When CaTa8O18F6 (Pmmm, #47) is calculated with r2SCAN meta-GGA, the D_calc is 6.70 g/cm^3, the E_hull (compound itself excluded from the hull) is 54 meV per atom and the cohesive energy E_c is 6.94 eV atom⁻¹.
We ran r2SCAN meta-GGA on Cs2MgTe2 (Ibam, #72) and found that its bulk modulus B_0 is 15 GPa.
We ran r2SCAN meta-GGA on the (301) surface of RePt4 (I4/m) and found that its vacuum work function is 5.08 eV.
We ran r2SCAN meta-GGA on the hydrogen interstitial in Y7ScO12 (C2/c, #15) and found that its interstitial hydrogen binding energy is -1.95 eV, its lattice volume expansion due to a single hydrogen interstitial is 4.5 Å^3 and its net spin moment change of the simulation cell after inserting one hydrogen atom is 1 μB.
We ran B3LYP on Sr15Sn(CN2)16 (R3m, #160) and found that its mean atomic volume is 17.6 A^3/atom.
When TaAsO4 (P2_1/c, #14) is calculated with HSE06 hybrid DFT, the calculated E_g^dir is 4.71 eV.
When Pb2TiO4 (P4_2/mbc, #135) is calculated with vdW-DF3-opt2, the magnetic moment is 0.00 μB/atom.
When Ca4ZnSi3 (Imm2) is calculated with r2SCAN meta-GGA, the D_calc is 2.63 g/cm^3, the E_hull (compound itself excluded from the hull) is 31 meV per atom, the cohesive energy E_c is 3.50 eV atom⁻¹ and the N(E_F) is 0.38 per eV per atom.
When LiBa2IrO6 (Fm-3m, #225) is calculated with r2SCAN meta-GGA, the shear modulus is 43 GPa and the Young's modulus (Y) is 113 GPa.
When Ag2SnSeS2 (Cmc21) is calculated with r2SCAN+rVV10, the E_form is -0.28 eV atom⁻¹.
We ran a learned potential, on a structure that the potential relaxed and DFT didn't on Ba2Sn2As2S (R-3m) and found that its MLIP-relaxed volume (no DFT relaxation) is 29.61 A^3/atom, its MLFF formation energy E_form of the MLFF-optimised structure without DFT re-optimisation is -1.149 eV atom⁻¹ and its energy relative to competing phases from a machine-learning potential, on a geometry optimized with the potential but not with DFT is 10 meV per atom.
When a neutral palladium monovacancy in TaNiPd2 (I4/mmm, #139) is calculated with r2SCAN with the RPA's correction, the palladium vacancy energy E_vac with the random-phase approximation (RPA) correction is 2.63 eV.
When the (001) surface of BaSr3Be4F16 (P1) is calculated with r2SCAN meta-GGA, the surface energy γ is 0.44 J/m^2.
When Mg2CdSe3 (Cc, #9) is calculated with HSEsol, the magnetic moment is 0.00 μB/atom.
When Tl2MoO4 (C2, #5) is calculated with r2SCAN+rVV10, the E_form is -1.68 eV atom⁻¹.
When Y8O10(O2)F2 (Cm, #8) is calculated with r2SCAN meta-GGA, the bulk modulus B_0 is 150 GPa.
We ran r2SCAN meta-GGA on Zr6RuSb2 (P-62m, #189) and found that its magnetic moment is 0.00 μB/atom.
We ran r2SCAN meta-GGA on CaSc8SiS10 (P-1) and found that its D_calc is 3.04 g/cm^3, its E_hull (compound itself excluded from the hull) is 31 meV per atom, its cohesive energy E_c is 5.51 eV atom⁻¹ and its N(E_F) is 0.25 per eV per atom.
When the (110) surface plane of Ca2BeN2 (Ibam, #72) is calculated with r2SCAN meta-GGA, the surface energy γ is 1.01 J/m^2.
We ran HSE06 hybrid DFT on CuAu7(SeO3)8 (P-1, #2) and found that its calculated energy band gap is 1.75 eV.
We ran r2SCAN meta-GGA on HfWC2 (P6_3/mmc, #194) and found that its mean atomic volume is 11.2 A^3/atom.
When LaI2Cl (Cmcm) (compare: mixture) is calculated with DFT-LDA, the DFT-LDA atomic volume is 40.00 A^3/atom and the energy of formation ΔE_f (DFT-LDA) is -1.911 eV atom⁻¹.
We ran r2SCAN+rVV10 on Cu2PtAl (I-4m2, #119) and found that its calculated energy band gap is 0.00 eV.
We ran r2SCAN meta-GGA on Ti24N31 (Cmmm, #65) and found that its bulk modulus B_0 is 168 GPa.
When Cu6Mg3Zn4Al4Se16 (P1) is calculated with r2SCAN meta-GGA, the mean atomic volume is 22.3 A^3/atom.
When Ni2SbTe (P-6m2, #187) is calculated with r2SCAN meta-GGA, the magnetic moment is 0.00 μB/atom.
We ran r2SCAN meta-GGA on the (10-12) surface plane of MnNi3Sn2 (P-3m1, #164) and found that its vacuum work function is 4.39 eV.
When the fluorine interstitial in GaAl3O6 (Cm, #8) is calculated with r2SCAN, against HSE06's band edges, the distance of the deepest charge transition level from the closer band edge is 2.02 eV and the acceptor charge transition level referenced to the VBM is 2.02 eV.
We ran r2SCAN meta-GGA on the (100) surface plane of Sc2AgZn (P4/mmm, #123) and found that its surface energy γ is 1.55 J/m^2.
We ran r2SCAN+rVV10 on the (001) surface plane of Sc4Hf9S24 (C2/m, #12) and found that its ionisation energy is 6.05 eV.
When Cs2Ir5O10 (C2/m, #12) is calculated with r2SCAN meta-GGA (remark: the magnetic order is undecided), the largest atomic magnetic moment is 0.29 μB, the saturation magnetic polarisation J_s is 0.12 T, the magnitude of the spin polarization at the Fermi level is 64 % and the ferromagnetic stabilization energy relative to the lowest competing magnetic order is 0.0 meV per magnetic atom.
When Cs2BaSrI6 (P2_1/c, #14) is calculated with an estimate of Ce³⁺'s light (PBEsol ΔSCF and a learned potential's force constants, scaled to measurement), the estimated E_em (Ce³⁺, 5d→4f) is 3.28 eV.